1. niobium oxide Nb2O5 (space group No. 2): HSE06 volume per atom 14 A^3/atom; vs experiment: Nb2O5 (C2/c): volume 11.91 Å³/atom (diffraction)